## La₂CuPdO₆ [P2₁/c]
HSE06 results
computed least direct gap: 1.47 eV

## CuRhTeO6 [P-31c]
HSE06 results
computed least direct gap: 0.39 eV

## Li2YBiTe4 [P2/m]
HSE06 results
computed least direct gap: 2.05 eV
computed band gap with spin-orbit coupling: 1.23 eV
computed least direct gap with spin-orbit coupling: 1.31 eV

## SnSiF6 [Fm-3m]
HSE06 results
computed least direct gap: 6.40 eV
computed band gap with spin-orbit coupling: 6.06 eV
computed least direct gap with spin-orbit coupling: 6.34 eV

## C₃₈H₃₀S₂ [P1̄]
HSE06 results
computed least direct gap: 1.55 eV
computed band gap with spin-orbit coupling: 1.55 eV

## BaUO₃ (barium uranate(IV)) [Imma]
HSE06 results
computed least direct gap: 2.74 eV

## Rb2LiLuSb2 [Ibam]
HSE06 results
computed least direct gap: 1.75 eV
computed band gap with spin-orbit coupling: 1.70 eV
computed least direct gap with spin-orbit coupling: 1.73 eV

## YAgSe₂ [P2₁2₁2₁]
HSE06 results
computed least direct gap: 2.05 eV
computed band gap with spin-orbit coupling: 2.05 eV

## PbUSn₂S₆ [R3]
HSE06 results
computed least direct gap: 1.48 eV
computed band gap with spin-orbit coupling: 0.91 eV
computed least direct gap with spin-orbit coupling: 1.16 eV

## Rb₃Pr₂NdO₆ [C2/m]
r2SCAN results
remark: 4f levels left out
computed least direct gap: 3.84 eV

## Sr₈PtSi₂O₁₄ [C2]
HSE06 results
computed least direct gap: 4.09 eV
computed band gap with spin-orbit coupling: 3.95 eV
computed least direct gap with spin-orbit coupling: 4.01 eV

## Ba₆Cu₃N₅ [P4₂mc]
HSE06 results
computed least direct gap: 1.53 eV
computed band gap with spin-orbit coupling: 1.29 eV

## Li₁₁Co₂O₈ [Pmm2]
HSE06 results
computed least direct gap: 2.19 eV

## Zn₂MnV₃O₈ [C2/m]
HSE06 results
computed least direct gap: 2.00 eV

## YGaO₃ [R3̄c]
HSE06 results
computed least direct gap: 5.92 eV
computed band gap with spin-orbit coupling: 5.92 eV

## UO₂(O₂)·4H₂O [C2/c]
r²SCAN+rVV10 results
computed least direct gap: 2.54 eV
computed band gap with spin-orbit coupling: 2.36 eV

## NaCr₅Se₈ [C2/m]
r2SCAN results
computed least direct gap: 0.70 eV

## Tl₅MnBr₈ [C2]
HSE06 results
computed least direct gap: 1.63 eV
computed band gap with spin-orbit coupling: 1.62 eV

## YbOBr (ytterbium oxybromide) [P4/nmm]
HSE06 results
computed least direct gap: 3.61 eV

## baryte (barium sulfate)
HSE06 results
computed least direct gap: 8.17 eV
computed band gap with spin-orbit coupling: 8.12 eV

## LaAu₂O₄ [C2/c]
HSE06 results
computed least direct gap: 1.92 eV
computed band gap with spin-orbit coupling: 1.83 eV

## Cs2YbF5 [C2/m]
HSE06 results
computed least direct gap: 6.63 eV

## C2H8CuMoN2O4 [P21/c]
HSE06 results
computed least direct gap: 4.40 eV

## PbCu₂SiS₄ [P3₂21]
r2SCAN results
computed least direct gap: 1.78 eV
computed band gap with spin-orbit coupling: 0.76 eV
expt.: PbCu2SiS4 (α, trigonal): band gap 1.69 eV

## KGeBr₃ (potassium germanium bromide) [P2₁/m]
r²SCAN+rVV10 results
computed least direct gap: 3.37 eV

## Ni₂InSbO₆ [R3]
GW (G₀W₀@r²SCAN) results
computed least direct gap: 2.45 eV
computed band gap with spin-orbit coupling: 2.40 eV
distance between the two spins' valence tops: 0.05 eV
distance between the two spins' conduction bottoms: 0.00 eV
quasiparticle weight at valence top: 0.70
quasiparticle weight at conduction bottom: 0.81

## CeCr6S8 [R-3]
HSE06 results
computed least direct gap: 0.55 eV

## Cs₂NaAu₃F₁₂ [R3̄]
HSE06 results
computed least direct gap: 4.78 eV
computed band gap with spin-orbit coupling: 4.63 eV
computed least direct gap with spin-orbit coupling: 4.67 eV

## LaCeBr₅ [P2₁/m]
HSE06 results
computed least direct gap: 1.32 eV

## ilmenite TiSnO₃
HSE06 results
computed least direct gap: 2.35 eV
computed band gap with spin-orbit coupling: 1.88 eV
computed least direct gap with spin-orbit coupling: 2.30 eV
expt.: band gap 1.82 eV (powder, diffuse reflectance)

## Tb₂SiI₂ [P3̄m1]
HSE06 results
remark: 4f levels left out
computed least direct gap: 0.74 eV

## Ag₃Pd₃IrO₈ [C2/m]
HSE06 results
computed least direct gap: 0.84 eV